formula  symmetry  case  measured  method  remark  result
Ga₇AlSe₅S₃  P3m1  pressure: 3 GPa  -  PBEsol+D3(BJ)  -  calculated minimum direct energy gap 1.224 eV
LaPd3Ni2  P6/mmm  -  -  r²SCAN  -  calculated E_gap 0.0 eV
2H-NbSe₂  -  -  -  rVV10  -  Poisson's ratio νH in the Hill approximation 0.321
Mn₂CoPd₉  I4/mmm  I4/mmm atomic arrangement with 56% mixed pairs  -  PBEsol+DMFT  -  maximum dynamically screened moment of a d shell in the paramagnetic state 4.037 Bohr magnetons; largest instantaneous d-electron local moment 4.122 Bohr magnetons
CuInSn₂O₆  R3  uniaxial strain ∥ [0001]: -3%  -  r²SCAN  -  lattice parameter along the a axis 5.440 angstrom; unit-cell parameter c 14.29 angstrom; density 6.960 g/cc; average nearest-neighbor distance 2.047 angstrom; shortest bond length from Sn to its first coordination sphere 2.033 angstrom; maximum first-shell bond length around tin 2.135 angstrom
CdGeZn₂O₄  P2/m  -  -  SCAN  -  calculated minimum direct energy gap 1.900 eV
Rb₂Cd₂SbBi  P4mm  -  -  PET-MAD-S 1.6 (machine-learned potential)  without LO-TO splitting  highest-frequency Γ mode without LO–TO splitting 132 cm^-1
TiP-type HfAs  -  +3% equibiaxial strain in (0001)  -  SCAN  -  volume per atom 20 A^3/atom
Li₆AsBi  P6̄m2  -  -  GGA-PBEsol  -  VRH shear modulus G 25.11 GPa; E_Hill 59.16 GPa; C11 74.45 GPa; C12 18.62 GPa; C13 2.30 GPa
Ca₂Li₅Al₂  P4/mmm  -  -  LDA  without LO-TO splitting  highest-frequency Γ mode without LO–TO splitting 440 cm^-1
PtTe₂O₆F₂  P3̄  -  -  r2SCAN+rVV10  -  density 6.221 g/cc; average nearest-neighbor distance 1.935 angstrom; lattice parameter along the a axis 5.680 angstrom; unit-cell parameter c 5.581 angstrom; mean distance d_avg of the 4 nearest atoms from the Te site 1.964 angstrom
AuSn  Immm  -  -  vdW-DF2  -  mean density of states in a window of roughly ±0.4 eV centred on EF 0.467 states/eV per atom
MgCd3TeSe3  R3m  -  -  LDA  -  effective mass of electrons 0.08 m0
WMo₃S₆Se₂  Imm2  -  -  r2SCAN+D3(BJ)  -  maximum first-shell bond length around selenium 2.524 angstrom
C₄H₁₀N₂O₄  P2₁2₁2₁  (001) in-plane biaxial strain of -1.5%, no out-of-plane cell relaxation  -  HSE06+D3  -  average nearest-neighbor distance 1.092 angstrom; shortest bond length from H to its first coordination sphere 0.976 angstrom; maximum first-shell bond length around hydrogen 1.093 angstrom
ZnP₂  Pna2₁  pressure: 10 GPa  ZnP2 (P43212) at ambient pressure: volume 19.82 Å³/atom (diffraction)  HSE  -  volume per atom 18 A^3/atom
Sc₃Pt₄Zn₂  C2/m  -  -  HISS+SOC  -  calculated E_gap 0.0 eV
Sc₂In₂AlN₅  R3̄m  R3̄m atomic arrangement with 25% mixed pairs  -  r²SCAN  -  E_form -1.1 eV atom⁻¹
TiAg₆Al₆  Immm  -  -  EAM (force field)  -  volume per atom 18 A^3/atom
Tl2PdSe2  Immm  -  -  r²SCAN  -  density 8.373 g/cc; average nearest-neighbor distance 2.816 angstrom; lattice parameter along the a axis 3.721 angstrom; lattice constant b 7.575 angstrom; unit-cell parameter c 9.473 angstrom; mean distance d_avg of the 17 nearest atoms from the Tl site 3.764 angstrom
Rb₂Ge₂Se₅  P2₁/c  in the K₂Ge₂Se₅ lattice  -  HSE  doubtful  hole conductivity effective mass (directional harmonic mean) 4.239 m0
RbLiAgF₆  P3̄1c  -  -  WC  doubtful: the average over energy may be far from the value at the Fermi level itself, and can even change the other way  mean density of states in a window of roughly ±0.4 eV centred on EF 0.605 states/eV per atom
CsKCa₂As₂  P4mm  -  -  PET-OMat-S (machine-learned potential)  -  volume per atom 36 A^3/atom
Pb₆CdSnSe₈  P2/m  under uniaxial strain of -1.5% in the [100] direction, other dimensions fixed  -  GGA-PBEsol  -  E_strained − E_unstrained 1.869 meV per atom; uniaxial stress (tension positive) -1.370 GPa
CdCoOS  P4/nmm  -  -  r²SCAN  -  reflectance R at λ = 589 nm 26.71 %; refractive index at a wavelength of 589 nm 2.375; k (589 nm) 1.254; refractive index at a wavelength of 193 nm 1.554; k (193 nm) 1.292
Co₃CuNi₄  P4/mmm  -  -  OFR2  doubtful: it includes the strain energy of another functional's geometry  E_form 0.0 eV atom⁻¹
Nb₅Pb  Cmmm  -  -  AM05  -  mean density of states in a window of roughly ±0.2 eV centred on EF 0.856 states/eV per atom
CsNa₂CdF₅  Immm  -  -  PET-MAD-S 1.6 (machine-learned potential)  -  E_form -2.8 eV atom⁻¹
GaAl₂As₃  P3m1  -  -  r²SCAN  -  speed of sound (shear waves, polycrystal) 3.295 km/s; θD^el 383.8 K
Be₃Cd₃SeTe₅  P3m1  -  -  r²SCAN  -  volume per atom 28 A^3/atom
VRe  P2₁/m  -  -  LDA  doubtful: it includes the strain energy of another functional's geometry  energy difference ΔE with respect to the Imma phase 54.80 meV per atom
Na₅NpO₆  C2/m  +0.75% equibiaxial strain in (100)  Na5NpO6 (C2/m): a = 5.829, b = 9.996, c = 5.758 Å (298 K, powder X-ray diffraction, on the paper's own axes)  r²SCAN  -  lattice parameter along the a axis 5.769 angstrom; lattice constant b 10.01 angstrom; unit-cell parameter c 5.755 angstrom; density 4.778 g/cc; average nearest-neighbor distance 2.167 angstrom; shortest bond length from O to its first coordination sphere 1.997 angstrom